When the (001) surface of SnS (P2_12_12_1) (film 19.4 angstroms in thickness) is calculated with HSE06, the computed smallest direct gap is 1.031 eV. As measured, bulk SnS (orthorhombic layered, Pnma) has a smallest direct gap of 1.33 eV (single crystal, 300 K, spectroscopic ellipsometry).
We ran HSEsol on AgAlSe2 (P3m1) and found that its computed smallest direct gap is 1.901 eV. When AgAlSe2 (chalcopyrite, I-42d) is measured, the band gap is 2.55 eV.
When the (001) surface of KICl2 (C2/c) (film 8.7 angstroms in thickness) is calculated with r2SCAN, the computed smallest direct gap is 2.901 eV.
When an isolated sheet of CoCl3 (P-31m) (thickness of 4 layers) is calculated with r²SCAN+rVV10, the computed smallest direct gap is 1.665 eV.
We ran HSE06 on the (110) surface of CsCl-type CsH (Pm-3m) (film 10.5 angstroms in thickness) and found that its computed smallest direct gap is 3.518 eV. Experimentally, CsH (Fm-3m) has a band gap of 4.4 eV (at zero pressure).
When the (010) surface of Ba2Bi2O2Te3 (C2/m) (4.3 Å film) is calculated with HSE06, the computed smallest direct gap is 2.490 eV.
When the (100) surface of AuSbS2 (P-1) (film 10.7 angstroms in thickness) is calculated with HSE12, the computed smallest direct gap is 2.540 eV.
When the (010) surface of Rb2Se5 (C2/m) (film 21.2 angstroms in thickness) is calculated with HSE12, the computed smallest direct gap is 1.850 eV.
When a sheet of InClBr2 (C2) (1 layer) is calculated with HSE06+D3, the computed smallest direct gap is 4.580 eV.
We ran HSE06 on IrSbS (Pca21) and found that its computed smallest direct gap is 2.358 eV.
When an isolated sheet of LiZnCl3 (Cmc2_1) (thickness of 2 layers) is calculated with LDA, the computed smallest direct gap is 4.294 eV.
When a (11-20) film of CdInSbSe (about 9 Å thick (on the ordered crystal's own axes)) is calculated with HISS+SOC, the computed smallest direct gap is 1.931 eV.
When the (11-20) surface of LaYBi2 (R-3m) (film 4.5 angstroms in thickness) is calculated with r2SCAN, the computed smallest direct gap is 1.157 eV.
When GaAl4P4As (Cm) is calculated with TM, the computed smallest direct gap is 1.852 eV.
When a (010) film of TlCdSb (about 10 Å thick) is calculated with HISS+SOC, the computed smallest direct gap is 0.748 eV.
When an isolated sheet of ZrSn3Se8 (P2/m) (number of layers: 1) is calculated with HISS, the computed smallest direct gap is 1.202 eV.
We ran HISS on the (101) surface of La3Ta2N6 (I4/mmm) (film 7.9 angstroms in thickness) and found that its computed smallest direct gap is 0.308 eV.
When the (100) surface of TiSiC2 (P-4m2) (7.9 Å film) is calculated with HSE12s, the computed smallest direct gap is 1.172 eV.
We ran HSE06 on the (100) surface of ordered In0.25Ga0.25Al0.5P (I-42m) (film 8.4 angstroms in thickness) and found that its computed smallest direct gap is 1.760 eV.
When Pb5CdS6 (C2/m) is calculated with HSE06, the computed smallest direct gap is 1.417 eV.
We ran mTASK on Pb2HgS3 (C2/m) and found that its computed smallest direct gap is 1.765 eV.
We ran PBEsol on the (11-20) surface of ordered Sc0.5Al0.5N (P3m1) (film 6.6 angstroms in thickness) and found that its computed smallest direct gap is 2.467 eV.
When the (100) surface of ScTaO4 (Pmn2_1) (film 7.8 angstroms in thickness) is calculated with HSE06, the computed smallest direct gap is 6.088 eV.
We ran HSE06 on the (001) surface of CsAu2F7 (C2/c) (film 12.6 angstroms in thickness) and found that its computed smallest direct gap is 4.146 eV.
We ran HSE06 on IrSiTe (P21/c) and found that its computed smallest direct gap is 1.897 eV.
We ran r²SCAN+rVV10 on the (11-20) surface of In4AlN3P2 (R3m) (5.5 Å film) and found that its computed smallest direct gap is 0.698 eV.
We ran HSE06 on Ti2N2S (Cmc2_1) and found that its computed smallest direct gap is 2.206 eV.
We ran HSE06+D3(BJ) on an isolated sheet of ordered Hf0.5Zr0.5SeTe (Pm) (number of layers: 1) and found that its computed smallest direct gap is 0.420 eV.
When the (100) surface of Ba2MgP2 (Cmc2_1) (film 8.9 angstroms in thickness) is calculated with HSE06, the computed smallest direct gap is 1.201 eV.
We ran HSE06 on the (010) surface of Ga3PAs2 (Cc) (5.9 Å film) and found that its computed smallest direct gap is 1.157 eV.
We ran HSE12 on an isolated sheet of Sn2PtS6 (C2/m) (thickness of 2 layers) and found that its computed smallest direct gap is 2.992 eV and its hole mass (harmonic mean over directions) is 0.541 m_e.
We ran HSE12s on an isolated sheet of SnSe5 (C2/m) (thickness of 2 layers) and found that its computed smallest direct gap is 1.502 eV.